r2SCAN run on Hf6Cu3Al4 [C2/m] finished: net spin moment = 0.00 μB per atom
HSE06 run on BaSSe3Ta2 [Cmm2, No. 35] finished: calculated E_gap = 0.84 eV
r2SCAN+rVV10 run on Eu2InKS4 [I-42m, No. 121] finished: volume = 23.9 Å^3/atom
HSEsol run on BCuS4Zn2 [I-42m, No. 121] finished: calculated direct gap E_g^dir = 3.29 eV, ρ = 4.20 g/cm³, formation energy ΔE_cp relative to the most competing phases = 20 meV/atom
r2SCAN+D4 run on IrTeI [P21/m] finished: calculated E_gap = 0.90 eV
PBEsol run on HfIrSn [F-43m, No. 216] finished: net spin moment = 0.00 μB per atom
r2SCAN+rVV10 run on MnPtSe3 [R-3, No. 148] finished: ρ = 7.74 g/cm³, formation energy ΔE_cp relative to the most competing phases = 119 meV/atom, E_coh = 4.06 eV/atom
r2SCAN run on LiS4Ta2 [P-3m1, No. 164] finished: ρ = 6.67 g/cm³, formation energy ΔE_cp relative to the most competing phases = 22 meV/atom, E_coh = 5.54 eV/atom, DOS(E_F) = 0.33 per eV per atom
r2SCAN run on AuBr3Rb [C2/m, No. 12] finished: ρ = 5.10 g/cm³, formation energy ΔE_cp relative to the most competing phases = -9 meV/atom, E_coh = 2.61 eV/atom
r2SCAN run on AuLaO3 [Pbcm, No. 57] finished: volume = 15.1 Å^3/atom [lab value: volume = 15.02 Å³/atom (diffraction)]
r2SCAN+rVV10 run on CuMnF4 [P-1] finished: calculated E_gap = 0.23 eV
r2SCAN run on Mg3NaO4Rb [Cm, No. 8] finished: net spin moment = 0.00 μB per atom
r2SCAN run on BaFe2KO4 [I-4, No. 82] finished: ρ = 4.82 g/cm³, E_coh = 4.89 eV/atom
PBEsol run on Ba3Ho4O9 [R32, No. 155], gap: HSE06, wavelength: 589, thickness: 500 (remark: 4f levels left out) finished: calculated E_P at the smallest direct gap = 0.96 eV
PBE run on MgSbZr [P4/nmm, No. 129] finished: net spin moment = 0.00 μB per atom
PBE run on CoMoP [Pnma, No. 62] finished: volume = 12.2 Å^3/atom